First-principles data

LaFeNi4 (space group P-6m2), +2.4% biaxial strain in the (11-20) plane | r2SCAN meta-GGA | density of states within about 0.2 eV of the Fermi level: 0.741 states/eV per atom | spin polarisation near the Fermi level: -54.71 % | largest spin moment on one atom: 2.939 μB [measured: unstrained LaFeNi4 (alloy, P6/mmm): ordered moment = 2.11 μB (for Fe, 20 K, neutron powder diffraction)]
Fe4Co3Ni (space group No. 65) | DFT (PBE) | net magnetic moment: 2.13 μB per atom
Pb2GeSi5 (space group Cm) | DFT (PBE) (remark: without LO-TO splitting) | highest zone-center phonon frequency: 407 cm⁻¹
ZrNb3 (space group No. 65) | DFT (PBEsol) | volume: 18.5 Å³ per atom